First-principles data

Crystal; Symmetry; Case; Theory; V/N [Å3/atom]; measured
KTlGeCl6; F-43m; -; r2SCAN+rVV10; 25.0; -
Mg2Sc3TiC2Sn2; Fmmm; -; r2SCAN; 17.4; -
Hf2ZrTa3Fe6; Cmmm; -; PBEsol; 14.4; -
Pb6CdS7; I4/mmm; -; r2SCAN; 26.0; -
PdNi2AgIn2; Cmmm; -; PBEsol; 17.5; -
InBiO4; Cmmm; -; r2SCAN+D3(BJ); 13.3; -
Cu3AgCl4; I-42m; -1.6% biaxial strain in the (001) plane; LDA; 19.3; -
Y2Ag2Te3Se; Cm; -; PBEsol; 27.0; -
GdIr2Ga2; I4/mmm; +1% uniaxial strain along [001]; r2SCAN; 17.9; -
Ca2Zn; I4/mcm; -; r2SCAN; 31.0; -
Sc3AuIn2Al3; P-62m; -; r2SCAN; 19.8; -
MgYAu2Cd2; P-3m1; -; PET-OMAD-S (machine-learned potential); 20.6; -
AsNO; I212121; -; vdW-DF2; 16.1; -
Ti2Sn; P63/mmc; +1.5% biaxial strain in the (0001) plane; r2SCAN; 18.6; unstrained Ti2Sn (P63/mmc): volume = 17.81 Å³/atom (diffraction)
SrCuGe; I41md; -; PBEsol; 22.2; -
V3SnN; Pm-3m; -; GAM; 13.0; -
Y4CS2; Cmmm; -; optB88-vdW; 22.6; -
Ge9C; R3m; -; r2SCAN+rVV10; 20.5; -
BaO (barium oxide); P63/mmc; started as wurtzite; PBEsol; 24.1; -
Al3B2As5; Imm2; +3% biaxial strain in the (100) plane; r2SCAN; 19.9; -
Ba4SrAu2S7O; Cm; -1.5% biaxial strain in the (100) plane; r2SCAN; 26.1; -
MgYIr2Ga2; P-3m1; +2% biaxial strain in the (0001) plane; r2SCAN+D3(BJ)-ATM+SOC; 17.7; -
Rh3Pt; I4/mmm; -; PBEsol; 13.9; -
Cd7S2Te5; R3m; -; r2SCAN+rVV10; 31.7; -
Nb9FeRu2; C2/m; -; BEEF-vdW; 16.7; -
IrSnTe; P21/c; -; PET-OMat-S (machine-learned potential); 23.2; -
Be4SO3; Amm2; +1% biaxial strain in the (001) plane; r2SCAN+D3(BJ); 8.9; -
RuGe2; C2/m; -0.5% uniaxial strain along [100]; LDA; 15.2; -
Mo6PtAg; Pm-3; -; EAM (force field); 16.3; -
Ba2NbSnO6; Fm-3m; -; MACE-MPA-0 (machine-learned potential); 14.9; -
Y4SnN2S; P-6m2; -; AM05; 18.8; -
RuCo2Ag; P3m1; at 3 GPa; OFR2; 12.7; -